Computed values

With vdW-DF, we obtain for Ta3Hf2MnSb2 in Pm, #6 a net spin moment of 0.12 Bohr magnetons per atom.
When CaIrO3 (Cmcm) is measured, the saturation moment per atom is 0.008 μB (polycrystal, 5 K, SQUID magnetometry). With PBEsol, we obtain for post-perovskite calcium iridate a net spin moment of 0.08 Bohr magnetons per atom.
Calculations on a MnFeGe4(100) slab in I422, #97 (8.9 Å slab) with PBE yield a net spin moment of 0.53 Bohr magnetons per atom.
With PBEsol, we obtain for TiCo6Si3Ge3 in P3m1 a net spin moment of 0.02 Bohr magnetons per atom.
With RPBE, we obtain for a MoCoSi(110) slab in F-43m, #216 (3.9 Å slab) a net spin moment of 0.00 Bohr magnetons per atom.
Calculations on a thin (111)-oriented layer of chromium (ca. 11 Å thick, outermost chromium exchanged for iron) with rVV10 (remark: doubtful) yield a net spin moment of 0.24 Bohr magnetons per atom.
Calculations on the (111) surface of L12 MnNi3 in Pm-3m (6.2 Å film) with RPBE yield a net spin moment of 1.41 Bohr magnetons per atom.
Calculations on Hf4Zr6AlVN12 in C2 with PBEsol (remark: doubtful) yield a net spin moment of 0.05 Bohr magnetons per atom.
Calculations on a CsCl-type CoFe(110) slab (6.0 Å slab) with PBE yield a net spin moment of 2.30 Bohr magnetons per atom.
Calculations on a nanosheet of CoCrS2Br2 in Pmm2, #25 (number of layers: 1) with LDA yield a net spin moment of 0.49 Bohr magnetons per atom.
Calculations on Co3Ru in P63/mmc with r2SCAN yield a net spin moment of 1.40 Bohr magnetons per atom.
Calculations on Pb2FeTaO6 in P4/mmm with PBEsol (remark: not the ground state) yield a net spin moment of 0.38 Bohr magnetons per atom.